Within r²SCAN+D3(BJ), L12 InAg₃ (external pressure of 7.5 GPa) is found to have a mean Fermi velocity of 13.39 10⁵ m/s.
Within r2SCAN meta-GGA, Pd₂CaGe₂ (I4/mmm, no. 139) is found to have a volume of 18.8 Å³ per atom.
In the lab, ZnSe (F-43m) shows a shear modulus of 29.1 GPa, a Young's modulus of 70.3 GPa (polycrystal, CVD), a C11 of 89.5 GPa (cubic, single crystal, 300 K, ultrasonic), a C12 of 50.2 GPa (cubic, single crystal, 298 K), a C44 of 44.1 GPa (cubic ZnS structure) and a Poisson's ratio of 0.28 (sphalerite, CVD material). ZnSe was studied in PET-OMAD-S (machine-learned potential), where its shear modulus (Hill average) equals 27.90 GPa, its Young's modulus (Hill average) equals 72.82 GPa, its elastic constant C11 equals 85.18 GPa, its elastic constant C12 equals 50.90 GPa, its elastic constant C44 equals 38.66 GPa and its Poisson's ratio (Hill average) equals 0.305.
Within DFT (PBEsol), ordered Mo₀.₇₅W₀.₂₅ (Fm3̄m, no. 225) is found to have a volume of 15.4 Å³ per atom.
β-Sn (I41/amd) (-2.4% biaxial strain in the (001) plane, other dimensions held) was studied in DFT-LDA, where its density of states within about 0.2 eV of the Fermi level equals 0.440 states/eV per atom and its mean Fermi velocity equals 13.14 10⁵ m/s.
When ZnTe (F-43m) is measured, the Poisson's ratio is 0.3 (isotropic average of measured elastic constants), the longitudinal speed of sound is 3.8 km/s (298 K) and the Debye temperature is 220 K. Within DFT (PBEsol), ZnTe is found to have a Poisson's ratio (Hill average) of 0.298, a longitudinal speed of sound in a polycrystal of 3.826 km/s, a transverse speed of sound in a polycrystal of 2.052 km/s and an elastic Debye temperature of 224.9 K.
Within DFT (PBEsol), InZrN₂ (P4/nmm, no. 129) (m/n superlattice, m = 2, n = 2) is found to have an energy of formation of -0.80 eV per atom.
Within DFT (PBEsol), NbTaCN (Pmm2, no. 25) is found to have a density of states within about 0.2 eV of the Fermi level of 0.527 states/eV per atom, a mean Fermi velocity of 3.725 10⁵ m/s, a shear modulus (Hill average) of 196.2 GPa, a Young's modulus (Hill average) of 489.3 GPa, a Drude plasma energy (mean over directions) of 4.599 eV and a resistivity times mean free path, ρλ (mean over directions) of 10.01 10⁻¹⁶ Ω m².